{"compound": "SrGeP2", "space_group": "I-42d", "method": "PBEsol", "elastic stiffness coefficient c13 [GPa]": 32.39, "elastic stiffness coefficient c33 [GPa]": 48.51, "elastic stiffness coefficient c44 [GPa]": 15.85, "isotropic Poisson ratio (VRH)": 0.360, "longitudinal acoustic velocity (polycrystalline average) [km/s]": 4.330, "polycrystalline transverse sound velocity [km/s]": 2.023}
{"compound": "HgSiF6", "space_group": "R-3", "method": "r2SCAN", "cell volume per atom [A^3/atom]": 12.5}
{"compound": "silver aluminium telluride", "space_group": "P42/m", "method": "PBEsol", "cell volume per atom [A^3/atom]": 33.2, "experiment": "AgAlTe2 (I-42d): volume 29.31 Å³/atom (diffraction)"}
{"compound": "W2VTa3C3", "space_group": "P3m1", "method": "HSE06", "formation energy [eV atom⁻¹]": -0.48}
{"compound": "B2S2Te9", "space_group": "C2", "method": "r2SCAN+D3(BJ)", "remark": "without LO-TO splitting", "ω_max(Γ) [cm-1]": 544}
{"compound": "TiPt2S3Se3", "space_group": "P3m1", "system": "-1.5% biaxial strain in the (0001) plane", "method": "TM", "remark": "doubtful: the gap is so narrow that the bands may be crossed or inverted", "calculated bandgap energy [eV]": 0.09}
{"compound": "CdGa2S4", "space_group": "P-42m", "method": "N12", "effective mass of electrons [mₑ]": 0.23, "experiment": "CdGa2S4 (I-4): electron mass 0.19 m_e (single crystal, in the basal plane, 10 K, analysis of measured exciton spectra)"}
{"compound": "BaB2SiO6", "space_group": "R-3", "method": "PBEsol", "formation energy [eV atom⁻¹]": -2.78}
{"compound": "KRb3Sr4Bi4", "space_group": "I4mm", "method": "PBEsol", "G_VRH [GPa]": 6.15, "E_Hill [GPa]": 16.23, "highest Gamma-point phonon wavenumber of the calculated cell [cm-1]": 143.2, "E_mix (ref. RbSrBi and KSrBi, both P4/nmm) [meV per atom]": 0.605, "isotropic Poisson ratio (VRH)": 0.318, "longitudinal acoustic velocity (polycrystalline average) [km/s]": 2.273}
{"compound": "2-manganese tetraphosphide", "space_group": "P-1", "system": "+2% isotropic strain within the (010) plane", "method": "DD-RSH-CAM", "calculated lowest direct band-gap energy E_dir [eV]": 2.083, "experiment": "unstrained MnP4 (monoclinic 8-layer (8L), C2/c): band gap 0.28 eV (single crystal, thermal gap, twice the resistivity activation energy, resistivity vs temperature)"}
{"compound": "spinel magnesium orthogermanate", "system": "+2% isotropic strain within the (001) plane", "method": "r2SCAN", "remark": "without LO-TO splitting", "ω_max(Γ) [cm-1]": 749, "experiment": "unstrained Mg2GeO4 (Fd-3m): highest zone-centre phonon 777 cm⁻¹ (powder, Raman)"}
{"compound": "ruthenium(VIII) oxide", "space_group": "C2/c", "system": "under an applied pressure of 1.5 GPa", "method": "r2SCAN+D3(BJ)", "calculated lowest direct band-gap energy E_dir [eV]": 2.657}
{"compound": "Rh3Ru", "space_group": "Pmmm", "method": "optB86b-vdW", "formation energy [eV atom⁻¹]": 0.01}
{"compound": "Na2LiRhCl6", "space_group": "R3", "method": "HSE06", "calculated lowest direct band-gap energy E_dir [eV]": 3.763}
{"compound": "ZnAg2SiSe4", "space_group": "Pmn21", "method": "PET-OMat-S+D3(BJ) (machine-learned potential)", "Debye temperature from elastic constants [K]": 202.9}
{"compound": "Pb4Ge2S3Se3", "space_group": "C2/m", "method": "MACE-MPA-0 (machine-learned potential)", "lowest Γ-point phonon frequency excluding acoustic modes (imaginary reported as negative) [cm-1]": -78.41}
{"compound": "CsAt", "space_group": "Pm-3m", "method": "PBEsol", "average high-frequency dielectric constant": 3.876, "orientationally averaged refractive index in the long-wavelength limit": 1.969, "birefringence (ne − no)": 0.000}
{"compound": "GaBP2", "space_group": "P3m1", "method": "r2SCAN", "effective mass of electrons [mₑ]": 0.31}
{"compound": "Mo3Au2", "space_group": "I4/mmm", "method": "r2SCAN+SOC", "formation energy [eV atom⁻¹]": 0.18}
{"compound": "TaMoC2", "space_group": "P63/mmc", "method": "rev-vdW-DF2", "electronic density of states near the Fermi level (within about 0.2 eV) [states/eV per atom]": 0.466}
{"compound": "AlGeSe", "space_group": "R-3m", "method": "LDA", "directionally averaged hole effective mass (harmonic mean) [mₑ]": 0.167}
{"compound": "InV2N", "space_group": "P63/mmc", "system": "cell parameters taken from Ti2InN", "method": "OFR2", "calculated bandgap energy [eV]": 0.00}
{"compound": "Al2Ga2In3P7", "space_group": "I-4m2", "method": "GFN1-xTB (tight binding)", "cell volume per atom [A^3/atom]": 23.6}
{"compound": "PbCO2Cl", "space_group": "C2/m", "method": "PBEsol", "lowest Γ-point phonon frequency excluding acoustic modes (imaginary reported as negative) [cm-1]": 35.46, "average high-frequency dielectric constant": 4.744, "orientationally averaged refractive index in the long-wavelength limit": 2.178}